Computed values

Within B1WC, a neutral vacant Te site (Va(Te)) (4-fold site) in orthorhombic CsLaCdTe3 [No. 63] (36-atom simulation cell) is found to have a calculated widest gap near the Fermi level of 2.215 eV and a calculated gap between filled and empty levels of 2.215 eV. Within PBEsol, a neutral H vacancy in Ca2NH [R-3m] (28-atom cell) is found to have a calculated widest gap near the Fermi level of 0.756 eV and a calculated gap between filled and empty levels of 0.756 eV. trigonal GeSb4Se7 [No. 164] was studied in HSE06, where its calculated widest gap near the Fermi level equals 0.371 eV and its calculated gap between filled and empty levels equals 0.371 eV. Sr replacing K (Sr(K)) in monoclinic KNaRu2O6 [No. 15] (site fraction 1/4) was studied in HSE06 (remark: not the ground state; doubtful: two programs disagree under PBEsol), where its calculated widest gap near the Fermi level equals 1.154 eV and its net spin moment of the cell equals 7 μB. Bi substituting for Sb in Sr3SbBr3 [Pm-3m] (1 in 4) was studied in HSE06, where its calculated widest gap near the Fermi level equals 2.251 eV and its calculated gap between filled and empty levels equals 2.251 eV. In the lab, undoped Bi0.5Na0.5TiO3 (rhombohedral perovskite, R3c) shows a band gap of 3.3 eV. Within DD-r2SCANH, Ge substituting for Bi in NaBiTi2O6 [P4mm] (1 in 4) is found to have a calculated widest gap near the Fermi level of 2.832 eV, a calculated gap between filled and empty levels of 2.832 eV, a net spin moment of the cell of 1 μB and a largest spin moment on one atom of 0.210 μB. Within HSE06, rhombohedral SrZrN2 [No. 166] is found to have a calculated widest gap near the Fermi level of 1.167 eV and a calculated gap between filled and empty levels of 1.167 eV. P replacing Se (P(Se)) in monoclinic Cd3SeTe2 [No. 9] (site fraction 1/6) was studied in HSE06, where its calculated widest gap near the Fermi level equals 1.346 eV and its calculated gap between filled and empty levels equals 0.000 eV. A neutral vacant S site (Va(S)) (site 3 of 4) in orthorhombic HgZn2S3 [No. 25] (48-atom simulation cell) was studied in HSE06, where its calculated widest gap near the Fermi level equals 2.424 eV and its calculated gap between filled and empty levels equals 2.424 eV. monoclinic InGa7PSb7 [No. 8] was studied in r2SCAN+rVV10, where its calculated widest gap near the Fermi level equals 0.452 eV and its calculated gap between filled and empty levels equals 0.452 eV. monoclinic ScClI2 [No. 12] was studied in HSE06+D3(BJ), where its calculated widest gap near the Fermi level equals 3.132 eV and its calculated gap between filled and empty levels equals 3.132 eV. A neutral vacant C site (Va(C)) (site 1 of 2) in tetragonal Si5C3 [No. 121] (40-atom simulation cell) was studied in PBEsol (remark: doubtful: the moment doesn't fit the electron count, so bands are partly filled on this k-mesh), where its calculated widest gap near the Fermi level equals 0.329 eV and its calculated gap between filled and empty levels equals 0.000 eV. When undoped Zn2SiO4 (willemite, R-3) is measured, the band gap is 5.4 eV. Within HSE06, Cr replacing Si (Cr(Si)) in zinc silicate-II (site fraction 1/4) is found to have a calculated widest gap near the Fermi level of 3.413 eV, a calculated gap between filled and empty levels of 3.413 eV, a net spin moment of the cell of 2 μB and a largest spin moment on one atom of 1.646 μB. Sc2InN3 [Pmmm] was studied in LDA, where its calculated widest gap near the Fermi level equals 0.628 eV and its calculated gap between filled and empty levels equals 0.628 eV. Within HSE06, monoclinic MgZn7O8 [No. 8] is found to have a calculated widest gap near the Fermi level of 2.780 eV and a calculated gap between filled and empty levels of 2.780 eV. Experiment gives undoped CdGeP2 (chalcopyrite, I-42d) a band gap of 1.72 eV. Within DD-r2SCANH, Si replacing P (Si(P)) in cadmium germanium phosphide chalcopyrite (6.25% Si substitution) is found to have a calculated widest gap near the Fermi level of 0.812 eV, a calculated gap between filled and empty levels of 0.500 eV, a net spin moment of the cell of 1 μB and a largest spin moment on one atom of 0.262 μB. A neutral vacant O site (Va(O)) (site 2 of 4) in tetragonal TaNbO4 [No. 80] (24-atom simulation cell) was studied in r2SCAN, where its calculated widest gap near the Fermi level equals 0.385 eV and its calculated gap between filled and empty levels equals 0.385 eV. In experiments on undoped MgO (Fm-3m), the band gap is 7.8 eV. Pt substituting for Mg in MgO [Fm-3m] (1 in 27) was studied in r2SCAN+D3(BJ)-ATM, where its calculated widest gap near the Fermi level equals 1.739 eV and its calculated gap between filled and empty levels equals 1.739 eV. Na replacing Ca (Na(Ca)) in monoclinic CaGe2O5 (site fraction 1/4) was studied in HSE06, where its calculated widest gap near the Fermi level equals 2.612 eV, its calculated gap between filled and empty levels equals 1.813 eV, its net spin moment of the cell equals 1 μB and its largest spin moment on one atom equals 0.710 μB. Within HSE06, Cl replacing O (Cl(O)) (site 11 of 14) in triclinic lanthanum disilicate [No. 1] (site fraction 1/28) (remark: doubtful: a hybrid seldom loses a moment, so this one has probably kept a false state from its start) is found to have a calculated widest gap near the Fermi level of 5.588 eV, a calculated gap between filled and empty levels of 0.000 eV, a net spin moment of the cell of 0.000 μB and a largest spin moment on one atom of 0.000 μB. Neutral H at an interstitial site (H(i)) in tetragonal Cs2PbCl2At2 [No. 139] (35-atom simulation cell) was studied in HSE06 (remark: doubtful: the k-points may have missed a band edge, or a crossing of bands), where its calculated widest gap near the Fermi level equals 3.161 eV and its calculated gap between filled and empty levels equals 3.161 eV. In experiments on undoped BaZrO3 (cubic perovskite, Pm-3m), the band gap is 5.33 eV. Pb replacing Zr (Pb(Zr)) in tetragonal barium zirconate [No. 140] (site fraction 1/8) was studied in HSE06, where its calculated widest gap near the Fermi level equals 4.260 eV and its calculated gap between filled and empty levels equals 4.260 eV. Within HSE06, a neutral Ga antisite on the Sb site (Ga(Sb)) (next to 2 Al and 2 Ga) in orthorhombic Ga3AlSb4 [No. 20] (32-atom simulation cell) (remark: doubtful: a hybrid seldom loses a moment, so this one has probably kept a false state from its start) is found to have a calculated widest gap near the Fermi level of 0.573 eV, a calculated gap between filled and empty levels of 0.000 eV, a net spin moment of the cell of 0.000 μB and a largest spin moment on one atom of 0.000 μB. Experiment gives undoped Ag3SI (β, Pm-3m) an optical gap of 1.11 eV (298 K, annealed, photoacoustic spectroscopy). Within PBEsol, N replacing S (N(S)) in rhombohedral silver sulfide iodide [No. 146] (site fraction 1/7) is found to have a calculated widest gap near the Fermi level of 0.293 eV and a calculated gap between filled and empty levels of 0.000 eV.